{"compound": "Pt2Co2SiSn3", "space_group": "Pm", "system": "on the lattice of Pt2Co2SiGe3", "method": "r2SCAN+rVV10", "theoretical band gap [eV]": 0.0}
{"compound": "magnesium zinc oxide (MgZnO2)", "space_group": "P3m1, No. 156", "method": "PBE+D2", "theoretical band gap [eV]": 1.9, "measured": "Mg0.5Zn0.5O (alloy): band gap 4.5 eV (film, metastable solid solution)"}
{"compound": "zirconium tungsten carbide (ZrWC2)", "space_group": "Pmm2, No. 25", "system": "-2% uniaxial deformation along [001]", "method": "SCAN", "theoretical band gap [eV]": 0.0}
{"compound": "HfTiSe2Te2", "system": "sheet, +1.5% uniaxial strain along a shortest lattice vector", "method": "DFT (PBE)", "theoretical band gap [eV]": 0.0}
{"compound": "titanium bismuth manganese oxide (TiBiMn2O6)", "space_group": "R3, No. 146", "method": "r2SCAN meta-GGA", "theoretical band gap [eV]": 0.0}
{"compound": "MoTe4Br", "space_group": "P-1, No. 2", "system": "pressurized to 2 GPa", "method": "DFT (PBE)", "theoretical band gap [eV]": 0.7}
{"compound": "barium zirconium tin oxide (Ba2ZrSnO6)", "space_group": "P4/mmm, No. 123", "method": "HSE06@PBE", "theoretical band gap [eV]": 3.6, "measured": "BaZr0.5Sn0.5O3 (alloy, Pm-3m): band gap 4.2 eV (UV-vis diffuse reflectance at room temperature)"}
{"compound": "ZrGeO4", "space_group": "Cmmm, No. 65", "method": "revPBE", "theoretical band gap [eV]": 1.3}
{"compound": "ZnSnO3", "space_group": "R3c", "method": "DFT (PBE)", "theoretical band gap [eV]": 1.1, "measured": "band gap 3.4 eV"}
{"compound": "Hf2GeSiO8", "space_group": "I-4, No. 82", "system": "+1.6% biaxial strain in (001), no Poisson relaxation", "method": "HSE06@PBE", "theoretical band gap [eV]": 6.3}
{"compound": "Cu-Co compound CuCo", "space_group": "P-6m2, No. 187", "method": "DFT (PBEsol)", "theoretical band gap [eV]": 0.0}
{"compound": "indium aluminum carbide (InAl3C3)", "space_group": "P-6m2, No. 187", "system": "+1% uniaxial deformation along [0001]", "method": "PBE+D3+SOC", "theoretical band gap [eV]": 0.0}